{"compound": "monoclinic HfCu2SSe2", "space_group": "C2/m, #12", "method": "OFR2", "cell volume per atom [Å³ per atom]": 19.6}
{"compound": "hexagonal germanium(II) telluride (GeTe)", "space_group": "P63/mmc, #194", "lab value": "GeTe (Fm-3m): volume = 27.16 Å³/atom (diffraction)", "method": "r²SCAN", "cell volume per atom [Å³ per atom]": 27.2}
{"compound": "rhombohedral CdPb6STe6", "space_group": "R3m, #160", "system": "+1% biaxial strain in the (0001) plane", "method": "GFN1-xTB (tight binding)", "cell volume per atom [Å³ per atom]": 29.1}
{"compound": "tetragonal Li8Pd", "space_group": "I4/mmm, #139", "method": "SG4", "cell volume per atom [Å³ per atom]": 17.3}
{"compound": "monoclinic Ti2HfN3", "space_group": "C2/m, #12", "system": "-0.5% biaxial strain in the (010) plane", "method": "GGA-PBEsol", "cell volume per atom [Å³ per atom]": 10.0}
{"compound": "Ag9Cu", "space_group": "P4/m", "system": "-3% biaxial strain in the (100) plane", "method": "GGA-PBEsol", "cell volume per atom [Å³ per atom]": 15.8}
{"compound": "BeCd5Te6", "space_group": "P3m1", "method": "r²SCAN", "cell volume per atom [Å³ per atom]": 33.3}
{"compound": "K2TiN2", "space_group": "P-3m1", "system": "-1.2% biaxial strain in the (0001) plane", "method": "PET-OMat-S (machine-learned potential)", "cell volume per atom [Å³ per atom]": 18.6}
{"compound": "tetragonal VTaSi2As2", "space_group": "P4mm, #99", "system": "+1.2% biaxial strain in the (110) plane", "method": "HSE", "cell volume per atom [Å³ per atom]": 15.3}
{"compound": "Mg3PN3", "space_group": "P63/mmc", "system": "at 1.5 GPa", "method": "AM05", "cell volume per atom [Å³ per atom]": 13.1}
{"compound": "ZrPdSi", "space_group": "Pnma", "method": "HISS", "cell volume per atom [Å³ per atom]": 16.2}
{"compound": "orthorhombic Na4ZnMgSi2Se8", "space_group": "Amm2, #38", "method": "HSE", "cell volume per atom [Å³ per atom]": 26.9}
{"compound": "rhombohedral BiLaMg2O6", "space_group": "R3, #146", "system": "R3 order with 25% unlike pairs", "method": "r²SCAN", "cell volume per atom [Å³ per atom]": 12.6}
{"compound": "monoclinic Au3GaSbBi", "space_group": "P21/m, #11", "method": "MACE-MPA-0 (machine-learned potential)", "cell volume per atom [Å³ per atom]": 22.8}
{"compound": "rhombohedral Pb5Au2", "space_group": "R-3m, #166", "system": "at 1.5 GPa", "method": "GGA-PBEsol", "cell volume per atom [Å³ per atom]": 27.7}
{"compound": "D022 NbPd3", "space_group": "I4/mmm", "system": "+2.4% biaxial strain in the (001) plane", "lab value": "unstrained NbPd3 (I4/mmm): volume = 15.01 Å³/atom (diffraction)", "method": "DFT-LDA", "cell volume per atom [Å³ per atom]": 14.9}
{"compound": "tetragonal Cu2CaGeS4", "space_group": "I-42m, #121", "method": "MACE-MPA-0 (machine-learned potential)", "cell volume per atom [Å³ per atom]": 20.9}
{"compound": "rhombohedral Hg4Mg3Se2Te5", "space_group": "R3m, #160", "system": "-1.6% uniaxial strain along [0001]", "method": "HSE", "cell volume per atom [Å³ per atom]": 32.3}
{"compound": "Ge3Se", "space_group": "Cmcm", "method": "HISS", "cell volume per atom [Å³ per atom]": 20.3}
{"compound": "tetragonal Ga3CuLa", "space_group": "I4mm, #107", "system": "-1% uniaxial strain along [110]", "lab value": "unstrained Ga3CuLa (I4mm): volume = 19.17 Å³/atom (293 K, diffraction)", "method": "MACE-MPA-0 (machine-learned potential)", "cell volume per atom [Å³ per atom]": 19.5}
{"compound": "hexagonal Ru3Hf3GeSi2", "space_group": "P-62m, #189", "method": "r²SCAN", "cell volume per atom [Å³ per atom]": 15.8}
{"compound": "Sr2CoAuIn4", "space_group": "Amm2", "method": "HSE", "cell volume per atom [Å³ per atom]": 24.8}
{"compound": "C5H4N2O3Se2", "space_group": "P-1", "method": "HSE06+D3", "cell volume per atom [Å³ per atom]": 12.1}
{"compound": "Mg3ZnSn2Si2O12", "space_group": "P1", "method": "r²SCAN", "cell volume per atom [Å³ per atom]": 11.1}
{"compound": "orthorhombic Cu3Ag5", "space_group": "Amm2, #38", "method": "r²SCAN", "cell volume per atom [Å³ per atom]": 15.2}
{"compound": "coloradoite (mercury(II) telluride)", "lab value": "volume = 33.85 Å³/atom (diffraction)", "method": "GGA-PBEsol", "cell volume per atom [Å³ per atom]": 34.5}
{"compound": "trigonal In3Pd2", "space_group": "P-3m1, #164", "system": "-1% biaxial strain in the (10-10) plane", "method": "GGA-PBEsol", "cell volume per atom [Å³ per atom]": 19.4}
{"compound": "ilmenite-type magnesium metagermanate", "space_group": "R-3, #148", "system": "-0.5% uniaxial strain along [0001]", "lab value": "unstrained MgGeO3 (R-3): volume = 9.67 Å³/atom (diffraction)", "method": "HSE", "cell volume per atom [Å³ per atom]": 9.6}
{"compound": "rhombohedral ZnPd4O8", "space_group": "R-3m, #166", "method": "CHGNet 0.3.0 (machine-learned potential)", "cell volume per atom [Å³ per atom]": 12.6}
{"compound": "wurtzite indium monoarsenide", "space_group": "P63mc, #186", "system": "-0.8% biaxial strain in the (10-10) plane", "lab value": "unstrained InAs (F-43m): volume = 27.79 Å³/atom (diffraction)", "method": "MACE-MPA-0 (machine-learned potential)", "cell volume per atom [Å³ per atom]": 29.5}
{"compound": "trigonal Mo3NbSe6Te2", "space_group": "P3m1, #156", "system": "at 6 GPa", "method": "rev-vdW-DF2", "cell volume per atom [Å³ per atom]": 19.9}
{"compound": "orthorhombic oxygen (O)", "space_group": "Cmme, #67", "method": "rVV10", "remark": "doubtful: it relaxed to a cell whose proportions differ from the given one's by over 8%", "cell volume per atom [Å³ per atom]": 11.9}